r2SCAN+rVV10 run on trigonal Bi₂SnSb₂ [P3̄m1], no spin finished: energy of formation = 0.00 eV/atom
hybrid DFT (HSE06) run on KMgAlAs2 [P21/c] finished: volume = 25.5 Å³/atom
r2SCANh run on Ti3O3F6·H2O [Cmm2] finished: volume = 12.3 Å³/atom
r2SCAN+rVV10 run on spinel In₂HgS₄ finished: volume = 23.1 Å³/atom; vs measured: volume = 22.57 Å³/atom (diffraction)
Boltzmann equation in r2SCAN+rVV10 run on monoclinic Cd₄Sb₃As [P2₁], temperature: 300 finished: mean lattice thermal conductivity at 300 K by the Boltzmann equation in r2SCAN = 0.90 W/(m K), lattice thermal conductivity in its worst direction at 300 K by the Boltzmann equation in r2SCAN = 0.78 W/(m K), ratio of the best direction's lattice thermal conductivity to the worst's at 300 K by the Boltzmann equation in r2SCAN = 1.40, mean width of the phonons, as a share of their frequency, at 300 K by the Boltzmann equation in r2SCAN = 4.69 %, share of the lattice thermal conductivity that is tunnelling between modes at 300 K by the Boltzmann equation in r2SCAN = 15.64 %
DFT (r2SCAN) run on tetragonal Sn₄As₃Se [I4/mmm] finished: bulk modulus = 66 GPa
r2SCAN+rVV10 run on AlHf4Se8 [F-43m] finished: volume = 23.5 Å³/atom
DFT (r2SCAN) run on orthorhombic Mg₄AgLuS₆ [Fddd] finished: net moment = 0.00 μB/atom
r2SCAN+U run on orthorhombic Pd₄NiO₅ [Ama2] finished: energy of formation = -0.75 eV/atom
r2SCAN, of the electrons alone, at long wavelengths run on Si19As6H6F4 [P3] finished: birefringence = 0.312, refractive index = 2.642
DFT (r2SCAN) run on rhombohedral Nb₉Ta₆Ba₂O₃₂ [R3̄] finished: energy of formation = -2.98 eV/atom
r2SCAN+rVV10 run on rhombohedral Y₂Ba₃Ge₂Se₄ [R3̄m] finished: energy of formation = -1.81 eV/atom
DFT (r2SCAN) run on tetragonal ZrSiS [P4/nmm] finished: net moment = 0.00 μB/atom
DFT (r2SCAN) run on rhombohedral Ti₅CS₄ [R3̄m] finished: volume = 13.9 Å³/atom
an independent-particle absorption spectrum (r2SCAN+rVV10, shifted to HSE06's gap) run on hexagonal CdKAs [P6₃/mmc] finished: theoretical height of the onset of absorption above the band gap = 0.01 eV, birefringence at 589 nm = 0.418, refractive index at 589 nm = 2.88
hybrid DFT (HSE06) run on cubic SnBeRuTi [F4̄3m] finished: theoretical band gap = 0.83 eV